DFT results

crystal, symmetry, case, measured, theory, remark, volume [A^3/atom]
ScCu₂GaO₄, P-3m1, under an applied pressure of 8 GPa, -, r²SCAN, -, 11.3
Ba₄Li₃AgAs₄, Imm2, -, -, PET-OMat-S+D3(BJ) (machine-learned potential), -, 26.6
LuNiGa, P-6m2, -, -, optPBE-vdW, -, 17.9
ordered CdSiP₀.₅SbAs₀.₅, C2, -, -, MACE-MPA-0 (machine-learned potential), -, 26.9
ordered Ba₀.₅Sr₀.₅CdZn, P-3m1, -, -, PET-OMAD-S (machine-learned potential), -, 27.5
Sr₂ScWS₃O₃, Cm, -, -, WC, -, 17.6
BaRh2Sb2, I4/mmm, -, -, HISS, -, 24.3
TiV₄W, F-43m, ε_biax = +2% in the (001) plane, -, GGA-PBEsol, -, 14.2
ZnGa2STe2Se, P1, -1.6% biaxial strain in the (100) plane, -, r²SCAN, -, 26.2
KLiMgTe2, I-4m2, -, -, PET-MAD-S 1.6+D3(BJ) (machine-learned potential), -, 29.7
EuGe2-type BaSi₂, -, -, volume 25.20 Å³/atom (diffraction), SevenNet-0 (machine-learned potential), doubtful: it relaxed to a cell whose proportions differ from the given one's by over 8%, 25.6
LiFeCl₄, I-4, -, -, HISS, doubtful: it relaxed to a cell whose proportions differ from the given one's by over 8%, 30.0
Al₃P₂As, I-4m2, -, -, GGA-PBEsol, -, 21.2
Mo₄Al, I4/m, -, -, PET-OMat-S (machine-learned potential), -, 15.6
rhombohedral GdOF, -, -, -, GGA-PBEsol, -, 13.6
dhcp Pd, -, -, Pd (Fm-3m): volume 14.71 Å³/atom (diffraction), vdW-DF-cx, -, 14.6